Simulation summary

When the (110) surface of B2 IrAl (6.3 Å film) is calculated with LDA, the E_vac − EF is 5.28 eV. We ran PBEsol on the neutral H interstitial in monoclinic Ta₂Nb₃CN₄ [Cm] (30-atom cell, from the pure elements) and found that its defect formation energy is 0.03 eV. When a Ga substitutional on Ge in tetragonal ordered Ge₀.₅Si₀.₅O₂ [P-42₁m] (1 in 4) is calculated with optB88-vdW (remark: doubtful: it includes the strain energy of another functional's geometry), the substitutional energy is 0.69 eV. We ran LDA on a sheet of WMoO4 [Cm] (1 layer) and found that its ionization potential (IP) is 6.91 eV. When the (11-20) surface of InAl3P4 [P3m1] (5.9 Å film) is calculated with PET-OMAD-S (machine-learned potential), the surface energy γ is 0.86 J/m2. We ran r²SCAN on monoclinic ordered Ta₀.₅Nb₀.₅Al₃ [C2/m] (remark: doubtful: it includes the strain energy of another functional's geometry) and found that its formation energy is -0.43 eV/atom. When TlGaAlP3 [Imm2] is calculated with HSE06@PBE, the calculated VBM–CBM gap is 1.42 eV. We ran PBEsol on a neutral N vacancy defect (site 1 of 3) in trigonal Al₄N₃P [P3m1] (32-atom cell) and found that its mean density of states in a window of roughly ±0.4 eV centred on EF is 0.142 states/eV per atom. When tetragonal silver palladium hydride Ag₂PdH₂ [I4/mmm] is calculated with PBE (remark: doubtful: it relaxed to a cell whose proportions differ from the given one's by over 8%), the mean density of states in a window of roughly ±0.4 eV centred on EF is 0.166 states/eV per atom. When the (100) surface of In2GaN3 [Cmc21] (10.4 Å film) is calculated with PBE, the ionization potential (IP) is 5.16 eV. We ran PBEsol+D3(BJ) on the (11-20) surface of rhombohedral ordered In₀.₆Al₀.₄P₀.₈As₀.₂ [R3m] (6.1 Å film) and found that its calculated VBM–CBM gap is 0.54 eV. We ran PW91 on tetragonal TiSiO₄ [I-4m2] and found that its volume is 10.4 Å^3/atom. When CdHg2STe2 [P3m1] is calculated with PET-MAD-S 1.6 (machine-learned potential), the formation energy is -0.35 eV/atom. When the (110) surface of Mo6C5 [C2/m] (4.4 Å film) is calculated with PBEsol, the E_vac − EF is 4.01 eV. We ran PBE on orthorhombic zirconium carbide ZrC [Immm] and found that its mean density of states in a window of roughly ±0.4 eV centred on EF is 0.161 states/eV per atom. When a neutral Ga-on-Te antisite (next to 3 Ga) in a sheet of ordered Ga₀.₅Al₀.₅Te (under -0.8% of biaxial strain in its plane, 36-atom cell, from the pure elements) is calculated with PBEsol, the defect formation energy is 2.15 eV. We ran optB88-vdW on an Al substitutional on Sc in tetragonal scandium titanium nitride ScTiN₂ [P4/mmm] (1 in 8) and found that its mean density of states in a window of roughly ±0.4 eV centred on EF is 0.294 states/eV per atom. When the (10-10) surface of Sn3SeTe2 [P-3m1] (3.8 Å film) is calculated with PBEsol, the E_vac − EF is 4.31 eV. When a 2D form of 3R-MoS₂ [R3m] (1 layer) is calculated with LDA, the me* is 0.46 mₑ. When a 2D form of orthorhombic chromium oxide Cr₂O₅ [Pmmn] (1 layer) is calculated with revPBE (remark: doubtful), the conduction band minimum below the vacuum level is 5.82 eV. When the (001) surface of monoclinic ordered NiGe₀.₅Si₀.₅ [P2₁/m] (11.5 Å film) is calculated with PBE (remark: doubtful), the mean density of states in a window of roughly ±0.2 eV centred on EF is 0.450 states/eV per atom. In the lab, Co (cubic close-packed (fcc), nanocrystalline, Fm-3m) shows an ordered moment of 1.8 μB (film, 21.6 nm, for Co, 300 K, SQUID magnetometry). We ran LDA on Co [Fm-3m] and found that its mean density of states in a window of roughly ±0.4 eV centred on EF is 1.140 states/eV per atom, its near-EF spin polarization is -60.46 % and its largest atomic spin magnetic moment is 1.666 Bohr magnetons. We ran r2SCAN+D3(BJ) on an In substitutional on Ge in tetragonal MgGePb₂N₄ [I-4] (1 in 4) and found that its mean density of states in a window of roughly ±0.4 eV centred on EF is 0.191 states/eV per atom. We ran PET-OMAD-S (machine-learned potential) on monoclinic Pd₅AuAl₉ intermetallic [C2/m] (close pair) and found that its defect–defect interaction energy (negative if attractive) is 0.090 eV.